Calculations on Cd3HfRh8 (P3m1) with BLYP yield a heat of formation of -0.27 eV atom⁻¹.

Calculations on Be3MgS3Se (Pmm2, No. 25) with WC yield a harmonic mean of the directional hole effective masses of 0.565 mₑ.

Calculations on Pt3Fe4Mn (Pm, No. 6) with rMS-RPBEl yield a near-Fermi-level density of states (DOS, window half-width ≈ 0.4 eV) of 0.719 states/eV per atom and a highest spin magnetic moment among all atomic sites of 3.250 μ_B.

Calculations on CdRuBa2N (P4/mmm, No. 123) with SevenNet-0 (machine-learned potential) (remark: without LO-TO splitting) yield a highest Γ-point phonon frequency of 470 1/cm.

With HSE06+D3, we obtain for Sb2AsS2 (C2/m, No. 12) a volume per atom of 24.1 Å^3/atom. As measured, it has a volume of 24.04 Å³/atom (diffraction).

Calculations on Co2Pt3Ni3 (Cm) with EAM (force field) yield an incompressibility of 192 GPa.

With PET-OMat-S (machine-learned potential), we obtain for Zn2Ni9Fe (P4/mmm, No. 123) an incompressibility of 176 GPa.

With r²SCAN, we obtain for InPd7 (I4/mmm, No. 139) (-4.5% uniaxial strain along [001], other dimensions held) (remark: doubtful) an E_strain of 22.41 meV atom⁻¹.